DFT results

compound; symmetry; functional; remark; highest optical phonon frequency at Γ [1/cm]; measured
Sn2S3; P21/m; r2SCAN+rVV10; without LO-TO splitting; 313; -
monoclinic CdAg₂GeTeSe₃; Cm, No. 8; r2SCAN+rVV10; without LO-TO splitting; 267; -
cubic barium yttrium niobate; Pn3̄, No. 201; r2SCAN; "has imaginary modes; without LO-TO splitting"; 807; Ba2YNbO6 (Fm-3m): highest zone-centre phonon 806 cm⁻¹ (powder, Raman)
alpha-diiron trioxide; R3̄c, No. 167; r2SCAN+U; without LO-TO splitting; 661; highest zone-centre phonon 614 cm⁻¹ (corundum-type alpha, powder, Raman)
B2 RuV; Pm3̄m, No. 221; r2SCAN; without LO-TO splitting; 151; -
triclinic W₂AlNiO₈; P1, No. 1; r2SCAN+U; without LO-TO splitting; 883; -
ZnMoTeO6; P21212; r2SCAN+rVV10; without LO-TO splitting; 975; -
rhombohedral CuAg₃F₈; R3̄m, No. 166; r2SCAN; without LO-TO splitting; 478; -
orthorhombic LaSb₃O₉; Cmcm, No. 63; r2SCAN; without LO-TO splitting; 864; highest zone-centre phonon 860 cm⁻¹ (powder, FTIR absorption)
BaRuO3; P3m1; r2SCAN; without LO-TO splitting; 667; BaRuO3 (9-layer polytype, R-3m): highest zone-centre phonon 625 cm⁻¹ (single crystal, 300 K, Raman scattering)
Zn2Fe3VO8; C2/m; r2SCAN+U; without LO-TO splitting; 666; -
cubic Sc₄Au₃LaO₁₂; Im3̄, No. 204; r2SCAN; without LO-TO splitting; 601; -
GdBiO4; P21/c; r2SCAN; without LO-TO splitting; 659; -
rhombohedral Ti₂Mn₂LaSr₃O₁₂; R3̄m, No. 166; r2SCAN+U; "has imaginary modes; without LO-TO splitting"; 832; -
orthorhombic La₂O₄; Immm, No. 71; r2SCAN; without LO-TO splitting; 868; -
orthorhombic SrSi₆N₈; Imm2, No. 44; r2SCAN; without LO-TO splitting; 1118; -
tetragonal SnBeCu₂S₄; I4̄2m, No. 121; r2SCAN; without LO-TO splitting; 544; -
orthorhombic ordered In₀.₅Ga₀.₅N; Pmc2₁, No. 26; r2SCAN; without LO-TO splitting; 662; -
Ti2Bi; I4/mmm; r2SCAN; without LO-TO splitting; 264; -
rhombohedral Pr₄Si₃S₁₂; R3c, No. 161; r2SCAN; without LO-TO splitting; 558; -
Tb2CuGe4O12; P-1; r2SCAN; without LO-TO splitting; 882; -
BaCu2GeSeS3; P1; r2SCAN; without LO-TO splitting; 378; -
orthorhombic AlScAg₂Se₄; Pmn2₁, No. 31; r2SCAN+rVV10; without LO-TO splitting; 364; -
monoclinic Cr₂MnSe₆; C2/m, No. 12; r2SCAN+rVV10; without LO-TO splitting; 281; -